crystal	space group	system	measured	theory	remark	result
CuPt	P-6m2	-	CuPt (R-3m): Debye temperature = 313.6 K (calorimetric, specific heat below 30 K)	PET-OMAD-S (machine-learned potential)	-	elastic stiffness constant C44 44.64 GPa; Poisson's ratio (Hill) 0.342; vL (polycrystal) 4.316 km/s; polycrystalline transverse sound velocity 2.115 km/s; Debye temperature derived from elastic moduli 297.8 K
β-cristobalite silica	I-42d	at 8 GPa	SiO2 (amorphous, fused silica) at ambient pressure: band gap = 8.9 eV	GW (G0W0@PBE)	-	computed bandgap energy 9.65 eV
fluorite-type cobalt disilicide	Fm-3m	-	-	GFN1-xTB (tight binding)	-	min. optical phonon freq. at Γ (imag. as negative) 307.5 cm^-1
N4NbTa2Ti	I-4m2	-	-	r2SCAN+SOC	-	computed bandgap energy 0.00 eV
hawleyite (cadmium sulfide)	-	+1.2% biaxial strain in the (001) plane	unstrained CdS (P63mc): hole mass = 0.8 m_e (density-of-states)	DFT-PBEsol	-	hole eff. mass (directional harmonic avg.) 0.270 mₑ; average in-plane stress (tensile positive) 0.554 GPa
AgPd2Sn	P-6m2	-	-	r2SCAN+rVV10+SOC	-	formation enthalpy -0.16 eV/atom
HfNbGe2	P4/mmm	-	-	DFT-PBEsol	-	formation enthalpy -0.39 eV/atom
CuGaTi2	P4/mmm	-	-	DFT-PBE	-	density of states within about 0.2 eV of the Fermi energy 0.917 states/eV per atom
ordered Zn0.75Cd0.25Se	Cm	-	-	PET-OMAD-S (machine-learned potential)	-	polycrystalline transverse sound velocity 2.048 km/s; Debye temperature derived from elastic moduli 237.7 K
B1 yttrium nitride	-	-	-	DFT-PBEsol	-	bulk modulus B0 171 GPa
B2AsSb	R3m	-	-	DFT-PBEsol	without LO-TO splitting	highest Γ-point phonon frequency 674 cm^-1
ordered In0.5Ga0.5N	P3m1	-1.2% biaxial strain in the (0001) plane	-	DFT-PBEsol	-	volume per atom 13.1 Å³ per atom